Simulation summary

TM predicts that orthorhombic La3RhAu (Cmcm, no. 63) (remark: doubtful: it includes the strain energy of another functional's geometry) has a formation energy of -0.50 eV atom⁻¹.
HSE06 gives a Ga atom occupying an Al lattice site (site 1 of 3) in tetragonal CuAl5 (P4/mmm, no. 123) (1/20 substitution) a mean density of states in a window of roughly ±0.4 eV centred on EF of 0.293 states/eV per atom.
SOGGA gives a W atom occupying a Mo lattice site in trigonal TaMoSi2C4 (P3m1, no. 156) (1/4 substitution) a mean density of states in a window of roughly ±0.4 eV centred on EF of 0.337 states/eV per atom.
LDA predicts that the trigonal MgZn2SSe2 (11-20) surface (P3m1, no. 156) (4.0 Å thick film) (remark: doubtful: it includes the strain energy of another functional's geometry) has a surface formation energy of 0.43 J/m².
PBEsol gives hexagonal CaPd12 (P6/mmm, no. 191) a mean density of states in a window of roughly ±0.4 eV centred on EF of 1.392 states/eV per atom, a VRH shear modulus G of 44.50 GPa, a Hill-averaged Young's modulus of 122.4 GPa, a second-order elastic constant C11 of 228.9 GPa, a second-order elastic constant C12 of 137.1 GPa and a second-order elastic constant C13 of 120.3 GPa.
PBEsol predicts that a Lu atom occupying a Ta lattice site in trigonal TaSi2 (P3_212, no. 153) (1/9 substitution) has a substitution energy E_sub of 0.62 eV.
HSE12s gives a neutral Mn vacancy defect in cubic Ta3Mn (Pm-3n, no. 223) (32-atom supercell) a mean density of states in a window of roughly ±0.4 eV centred on EF of 0.689 states/eV per atom.
r2SCAN+rVV10 gives a neutral N vacancy in wurtzite InN (P63mc) (36-atom cell) a calculated largest eigenvalue gap in the neighborhood of the Fermi level of 1.067 eV and a calculated gap between the highest occupied and lowest unoccupied levels of 0.000 eV. In the lab, undoped InN (P63mc) shows a band gap of 0.7 eV (photoluminescence).
HSE06 gives a Nb atom occupying a Si lattice site (6-fold site) in cubic Si3N4 (doped with 4.17% niobium) a calculated gap between the highest occupied and lowest unoccupied levels of 2.154 eV, a net spin magnetic moment per cell of 1 μ_B and a largest local spin magnetic moment μ_spin of 0.717 μ_B.
r2SCAN gives Pt5NiCu4 (P4/mmm) a net spin moment of 0.20 μB/atom.
HSE12 predicts that the tetragonal In4AlN5 (100) surface (I-4m2, no. 119) (5.1 Å thick film) (remark: doubtful: the cells may differ in a second way, such as a distortion that only some of them made, so their differences needn't come from the stated change) has a CBM depth below vacuum of 4.20 eV.
PBEsol+D3 gives the rhombohedral Na5HCl4 (11-20) surface (R-3m, no. 166) (7.8 Å thick film) a CBM depth below vacuum of 1.32 eV.
r2SCAN gives neutral interstitial Zr in triclinic Sc4ZrO (P-1, no. 2) (36-atom supercell) a largest host-atom relaxation distance of 0.724 Å.
HSE06 gives the tetragonal Ti4FeNi (101) surface (P4/mmm, no. 123) (11.3 Å thick film) a calculated bandgap energy of 0.00 eV.
PBEsol gives Mg4Pt2InAl (P-6m2) a bulk elastic modulus of 93 GPa.
r2SCAN predicts that a P atom occupying a Sn lattice site in cubic SnO2 (Pa-3, no. 205) (1/8 substitution) has a unit-cell edge length a of 5.064 Å, an average distance from the dopant site to its 6 nearest neighbors of 1.790 Å and a ΔV/V (per-atom volumes) of -2.764 %.
SevenNet-0 (machine-learned potential) predicts that a neutral Mo vacancy defect (next to 5 S and 1 Se) in monoclinic Mo2Re2S7Se (Pm, no. 6) (24-atom supercell, referenced to the pure elements) (remark: doubtful: it includes the strain energy of another functional's geometry) has a ΔEf of 4.30 eV.
r2SCAN gives a Sb atom occupying a Se lattice site (next to 4 Zn) in tetragonal CdZn3Se4 (P-4m2, no. 115) (1/16 substitution) a unit-cell edge length a of 4.067 Å, a lattice parameter c of 11.84 Å, an average distance from the dopant site to its 4 nearest neighbors of 2.585 Å and a ΔV/V (per-atom volumes) of 1.347 %.
LDA predicts that a neutral Se vacancy defect (site 3 of 3) in monoclinic Cd2Hg2SSe3 (Pm, no. 6) (32-atom supercell) has a calculated largest eigenvalue gap in the neighborhood of the Fermi level of 0.304 eV and a calculated gap between the highest occupied and lowest unoccupied levels of 0.304 eV.
r2SCAN gives a neutral N vacancy (site 6 of 6) in Sn3Ge2SiN8 (Cm) (28-atom cell, from the pure elements) a ΔEf of 1.78 eV.
PBEsol predicts that a Sb atom occupying a Sn lattice site in rhombohedral SrIrZnSn (R3m, no. 160) (1/8 substitution) (remark: doubtful) has a substitution energy E_sub of -0.23 eV.
r2SCAN gives Sr substituting for Nb (6-fold site) in Nb3Si2 (P4/mbm) (1 in 18) a unit-cell edge length a of 6.777 Å, a lattice parameter c of 3.559 Å, an average distance from the dopant site to its 6 nearest neighbors of 2.791 Å and a ΔV/V (per-atom volumes) of 2.882 %.
r2SCAN predicts that Au substituting for Be in zinc-blende BeSe (F-43m) (1 in 27) has a unit-cell edge length a of 5.192 Å, an average distance from the dopant site to its 4 nearest neighbors of 2.500 Å and a ΔV/V (per-atom volumes) of 1.711 %.
AM05 gives the trigonal PdNiSn2 (10-10) surface (P-3m1, no. 164) (10.4 Å thick film) (remark: doubtful: it includes the strain energy of another functional's geometry) a surface formation energy of 1.20 J/m².